DFT results

r²SCAN+rVV10 run on Cu2SnTe3 in Cc finished: theoretical density = 6.16 g cm⁻³, energy relative to the most stable decomposition products = 19 meV per atom, E_coh = 3.36 eV atom⁻¹ [lab value: Cu2SnTe3 (tetragonal): density 6.21 g/cm³]
r²SCAN+rVV10 run on CuC4N3 in R-3c finished: theoretical density = 2.89 g cm⁻³, energy relative to the most stable decomposition products = 570 meV per atom, E_coh = 5.62 eV atom⁻¹
r²SCAN run on RbBiO3 in R-3 finished: net magnetization = 0.00 μB per atom
r²SCAN+U+rVV10 run on CsCrBr3 in C2/c finished: atomic volume = 31.5 Å^3/atom [lab value: CsCrBr3 (P63mc): volume 32.44 Å³/atom (diffraction)]
r²SCAN run on PdBi2 in Pnnm finished: formation energy per atom = -0.20 eV atom⁻¹
r²SCAN run on GdCoIrSi2 in I-4m2 finished: atomic volume = 15.7 Å^3/atom
G0W0 from r²SCAN (with r²SCAN's spin-orbit coupling added) run on RbBiS2 in R-3m finished: calculated spin-orbit-corrected G0W0 minimum direct gap = 2.09 eV, calculated Eg,dir − Eg (G0W0+SOC) = 0.36 eV
r²SCAN run on Rb5Al4F17 in P4/mmm finished: formation energy per atom = -3.58 eV atom⁻¹